Computed values

Calculations on a neutral P-on-As antisite (site 1 of 2) in Sc6As3PS2 (C2/m) (36-atom cell, from the pure elements) with r²SCAN yield an E_form of -0.3 eV.

With PBEsol, we obtain for V_N⁰ in Ta₂ZnN₄ (Fd3̄m) (28-atom cell, from the pure elements) an E_form of 2.7 eV.

Calculations on Mg substituting for Zn in La2Rh3ZnP4 (P-4m2) (1 in 4) with PBEsol yield an energy of substitution of -0.4 eV.

With DD-PBE0, we obtain for anatase (titanium dioxide) a calculated largest spacing between adjacent energy levels near the Fermi level of 3.668 eV and a calculated gap between the highest occupied and lowest unoccupied levels of 3.668 eV. Experimentally, it has a band gap of 3.2 eV (anatase).